monoclinic CF7Y (P21, #4)
functional: r2SCAN+rVV10
density ρ: 3.30 g/cm3
energy above the lowest-energy combination of other phases: 48 meV atom⁻¹
cohesive energy: 5.13 eV per atom

hexagonal CaF2 (P6/mmm, #191)
functional: DFT-r2SCAN
atomic volume: 14.9 Å³ per atom
experiment: CaF2 (Fm-3m): volume = 13.59 Å³/atom (diffraction)

monoclinic Cu2Ni3W (C2/m, #12)
functional: DFT-r2SCAN
atomic volume: 11.6 Å³ per atom

trigonal AlIrMgNaO6 (P312, #149)
functional: r2SCAN+rVV10
remark: the magnetic order is undecided
net magnetic moment μ: 0.00 μB per atom